Within EAM (force field), NiAl6 (R-3m) (-1.2% biaxial strain in the (0001) plane) is found to have a volume of 15.0 Å³/atom.
HfSiC2 (P3m1) was studied in PET-MAD-S 1.6 (machine-learned potential), where its bulk modulus B equals 169 GPa.
beta-Cu2P2O7 (C2/m) was studied in CHGNet 0.3.0 (machine-learned potential), where its volume equals 11.5 Å³/atom. Experiment gives Cu2P2O7 (C2/m) a volume of 10.91 Å³/atom (diffraction).
Within optB88-vdW, Mo2Ru3 (R-3m) (-2% biaxial strain in the (10-10) plane) is found to have a density of states N(E) averaged over approximately EF ± 0.2 eV of 1.236 states/eV per atom and an average in-plane normal stress (+ tensile, − compressive) of -10.16 GPa.